Formula; Symmetry; System; Method; Remark; Result; experiment
Pb2STe; #166; R-3m order with 25% unlike pairs; HSE06 hybrid DFT; -; "a-axis length 4.407 Å; unit-cell edge length c 43.20 Å; crystallographic density Dx 7.872 g/cm³; mean nearest-neighbour (NN) spacing 3.091 Å"; -
Fe7Ni; Pmmm; -2% biaxial strain in the (100) plane; GGA-PBEsol; -; "longest center-to-vertex distance in the Ni coordination polyhedron 2.427 Å; strain component in the direction normal to (100) 2.841 %"; -
Pt4In3Ga; #139; -; optPBE-vdW; -; formation energy -0.35 eV per atom; -
SnSTe; #166; -; HSE03+SOC; -; N(E) within ~0.2 eV of EF 0.198 states/eV per atom; -
Re2GaC; #194; -; PET-OMAD-S (machine-learned potential); -; formation energy 0.25 eV per atom; -
tetragonal BaTiO3; -; +1.2% uniaxial strain along [110]; vdW-DF-C09; -; mean atomic volume 12.8 A^3/atom; unstrained BaTiO3 (P4mm): volume = 12.85 Å³/atom (diffraction)
TiTaRe2Mo2; #44; -; DFT-LDA; -; N(E) within ~0.2 eV of EF 1.154 states/eV per atom; -
PbGa2Te4; #66; -; AM05; -; mean atomic volume 32.1 A^3/atom; -
KHgNO3Cl2; #194; -; SevenNet-l3i5 (machine-learned potential); -; mean atomic volume 21.3 A^3/atom; -
PbZn4Se5; #119; -; MS0; -; formation energy -0.57 eV per atom; -
LaSc4Ga5; #123; -; r2SCAN meta-GGA; -; mean atomic volume 20.2 A^3/atom; -
Zr3Sn; #194; -; r2SCAN meta-GGA; -; mean atomic volume 22.3 A^3/atom; Zr3Sn (Pm-3n): volume = 22.31 Å³/atom (diffraction)
MnCo2Ir2ZnGa2; #99; -; r2SCAN meta-GGA; -; mean atomic volume 12.7 A^3/atom; -
Fr4Mg2TeSe3; #8; -; r2SCAN meta-GGA; -; formation energy -1.38 eV per atom; -
CuInSeS; #9; P1 order with 67% unlike pairs; HISS; -; calculated band-gap energy 1.47 eV; CuInSeS (alloy, I-42d): band gap = 1.2 eV
Fr2CuBr5; #123; -; mBEEF; -; formation energy -1.19 eV per atom; -
TiSnPtS6; #163; -; HSE06 hybrid DFT; -; calculated band-gap energy 1.48 eV; -
Cd4SSe2Te; #123; -; MACE-MPA-0 (machine-learned potential); -; mean atomic volume 24.5 A^3/atom; -
CeCoNiAs2; #129; -; MACE-MPA-0 (machine-learned potential); -; formation energy -0.82 eV per atom; -
RuCo4NiTi2; #166; -; PET-OMat-S (machine-learned potential); -; formation energy -0.14 eV per atom; -
TiNb2CoCu6; P4mm; -; PET-OMat-S (machine-learned potential); -; "C44 79.62 GPa; ν (Hill average) 0.399"; -
Mg3SSe2; P3m1; -; PET-OMAD-S+D3(BJ) (machine-learned potential); -; "Hill-averaged shear modulus GH 12.32 GPa; VRH-averaged elastic modulus E 34.24 GPa; C11 73.09 GPa; C12 43.72 GPa; C13 37.95 GPa; C33 81.50 GPa"; -
PdIr6Sn4; #156; -; GAM; doubtful: it includes the strain energy of another functional's geometry; formation energy -0.09 eV per atom; -
Sc4P3S; #65; +1.6% biaxial strain in the (100) plane; TM; -; calculated band-gap energy 0.00 eV; -